DFT-PBEsol predicts that titanium monosilicide (TiSi) (Cmmm) (biaxially strained by +2.25% in the (001) plane, cell otherwise fixed) has a lowest optical phonon at the zone centre (negative if imaginary) of 130.7 cm⁻¹. GFN1-xTB (tight binding) gives vanadium nitride (VN) (P6_3/mmc) (-2% (0001) biaxial strain) a volume of 8 Å³ per atom. In the lab, unstrained VN (Fm-3m) shows a volume of 8.77 Å³/atom (diffraction). DFT-PBE predicts that wurtzite aluminum antimonide (+4.5% shear deformation between [11-20] and [0001]) (remark: without LO-TO splitting) has a highest zone-center phonon of 310 cm⁻¹. In experiments on unstrained AlSb (F-43m), the highest zone-centre phonon is 319 cm⁻¹ (infrared reststrahlen reflectivity). PET-OMat-S (machine-learned potential) gives Co3Ru2Si10 (R-3m) (remark: without LO-TO splitting) a highest zone-center phonon of 362 cm⁻¹. DFT-PBEsol gives ordered Sc0.5Ga0.5N (P3m1) a formation energy of -1.1 eV per atom. PET-OMAD-S (machine-learned potential) predicts that AlGaNP (R3m) has a shear modulus (Hill average) of 52.49 GPa, a Young's modulus (Hill average) of 135.5 GPa, an elastic constant C11 of 167.0 GPa, an elastic constant C12 of 66.93 GPa, an elastic constant C13 of 66.71 GPa and an elastic constant C33 of 249.9 GPa. MEAM (force field) gives MnFeNi2 (Pmmm) (-1.2% uniaxial strain along [001]) an energy relative to the unstrained cell of 1.043 meV/atom and a uniaxial stress, positive in tension of -2.444 GPa. AM05 gives Zr2LaKO6 (Amm2) a formation energy of -3.3 eV per atom. PET-OMAD-S (machine-learned potential) gives Cu4SbAs (P4mm) (-2% uniaxial strain along [100]) a volume of 15 Å³ per atom. DFT-PBEsol predicts that Al5RuW2 (P4/mmm) has a density of states within about 0.2 eV of the Fermi level of 0.558 states/eV per atom. DFT-PBEsol predicts that ThMoB4 (Cmmm) has a volume of 11 Å³ per atom. Experiment gives it a volume of 11.35 Å³/atom (diffraction). DFT (LDA) predicts that cobalt aluminide (CoAl) (R-3m) (+1% (0001) biaxial strain) has a magnetic moment of 0.6 μB per atom. DFT-PBEsol predicts that NbLaSn2O6 (Fm-3m) has a lowest optical phonon at the zone centre (negative if imaginary) of -233.2 cm⁻¹. DFT-PBE gives SnZr2Ba3O9 (P4/mmm) an electron effective mass of 0.43 electron masses. DFT-r2SCAN gives Os2Sc2O7 (Fd-3m) a magnetic moment of 0.4 μB per atom. DFT-PBEsol predicts that InSrGe (Pnma) has a lattice constant a of 7.510 Å, a lattice constant b of 4.468 Å, a lattice constant c of 9.360 Å, a density of 5.817 g/cm³, a mean distance to the nearest neighbour of 2.947 Å and a shortest distance from Sr to its first shell of neighbours of 3.218 Å.